PbTl4Te3 (I4/mcm), +2.25% equibiaxial strain in (001) by PBEsol => volume 31.8 Å³ per atom [measured: unstrained PbTl4Te3 (I4/mcm): volume 31.96 Å³/atom (diffraction)]
IrNi7Ge2Si6 (Pm), +2% biaxial strain in the (001) plane by PBE => volume 13.2 Å³ per atom
Mn2SeTe (P-4m2) by PBE (remark: not the ground state) => volume 29.4 Å³ per atom
Ni5Pt4Fe2Mn (Pmm2), uniaxial strain ε = -3% along [100] by PBEsol => volume 12.3 Å³ per atom
FeTl2CsF5 (P4/mbm) by PBE+U => volume 21.5 Å³ per atom
wurtzite cadmium(II) selenide by RPBE => volume 30.8 Å³ per atom [measured: volume 28.05 Å³/atom (diffraction)]
zincblende gallium monoarsenide (F-43m) by PET-OMAD-S+D3(BJ) (machine-learned potential) => volume 22.0 Å³ per atom [measured: volume 22.59 Å³/atom (diffraction)]
Pd10LaNa (P6/mmm) by SevenNet-l3i5 (machine-learned potential) => volume 18.7 Å³ per atom
η-Sn4Au (Ccce), +0.75% equibiaxial strain in (010) by r2SCAN => volume 25.7 Å³ per atom [measured: unstrained Sn4Au (Aea2): volume 24.84 Å³/atom (diffraction)]
MoWSe4 (P-6m2), -1.5% equibiaxial strain in (0001) by GFN1-xTB (tight binding) => volume 18.8 Å³ per atom
simple cubic elemental tin, at p = 8 GPa by PET-OMat-S (machine-learned potential) => volume 25.7 Å³ per atom [measured: Sn (I41/amd) at ambient pressure: volume 27.06 Å³/atom (298 K, diffraction)]
2H delafossite CuAlO2 by PBEsol => volume 9.9 Å³ per atom [measured: volume 9.99 Å³/atom (diffraction)]
InGaSb2 (Cm), -1.2% biaxial strain in the (100) plane by PET-OMAD-S (machine-learned potential) => volume 30.9 Å³ per atom
ZnPbO2 (P4mm) by LDA => volume 15.2 Å³ per atom
NiAs-type NiTe (P63/mmc), -1% biaxial strain in the (0001) plane by SevenNet-l3i5 (machine-learned potential) => volume 18.3 Å³ per atom [measured: unstrained NiTe (P63/mmc): volume 18.45 Å³/atom (diffraction)]
PdCo (P3m1), uniaxial strain ε = +0.75% along [1-100] by EAM (force field) => volume 13.2 Å³ per atom